First-principles data

Calculations on S₄VZr [P3̄m1] (ε_biax = +1% in the (0001) plane) with r2SCAN meta-GGA yield a largest local spin magnetic moment μ_spin of 1.194 μ_B.

Calculations on O₁₈Pb₂V₆Zr [P1] with r2SCAN meta-GGA yield a largest local spin magnetic moment μ_spin of 0.970 μ_B.

With LDA+U, we obtain for CoF₃ [R3̄c] (strained +5.4% in shear between [112̄0] and [0001]) a largest local spin magnetic moment μ_spin of 3.269 μ_B. In experiments on unstrained CoF3 (R-3c), the ordered moment is 4.4 μB (for Co, 4.2 K).

With SCAN, we obtain for MoOS [F4̄3m] (strained +1.8% in shear between [001] and [110]) a largest local spin magnetic moment μ_spin of 1.776 μ_B.

With DFT (PBEsol), we obtain for Mn₅O₈ [C2/m] a largest local spin magnetic moment μ_spin of 3.916 μ_B. When it is measured, the ordered moment is 3.8 μB (for Mn, 9 K, neutron powder diffraction).

With DFT (PBE), we obtain for Ga₂LuMn₂Ni [P6̄2m] a largest local spin magnetic moment μ_spin of 2.690 μ_B.

Calculations on CrNbO₄ [Cmcm] with DFT (PBE) yield a largest local spin magnetic moment μ_spin of 2.776 μ_B.

Calculations on Co₇Ge₆Zr₄ [Im3̄m] with DFT (PBE) yield a largest local spin magnetic moment μ_spin of 0.000 μ_B.

With DFT (PBE), we obtain for ilmenite-type GeMnO₃ (uniaxial strain ε = +2% along [0001]) a largest local spin magnetic moment μ_spin of 4.762 μ_B. Measurements on unstrained GeMnO3 (R-3) find an ordered moment of 4.6 μB (for Mn, 4.2 K, time-of-flight neutron powder diffraction).

With DFT (PBE), we obtain for SrNi2Ga9 [P6/mmm] a largest local spin magnetic moment μ_spin of 0.000 μ_B.

Calculations on F₆FeInRb₂ [Fm3̄m] with r2SCAN meta-GGA yield a largest local spin magnetic moment μ_spin of 4.240 μ_B.

With rSCAN, we obtain for α-Fe₂O₃ [R3̄c] (remark: doubtful: the run may have ended in a false, metastable or unconverged electronic or spin state) a largest local spin magnetic moment μ_spin of 3.989 μ_B. As measured, Fe2O3 (R-3c) has an ordered moment of 5 μB (α, corundum, for Fe, approximate, neutron diffraction).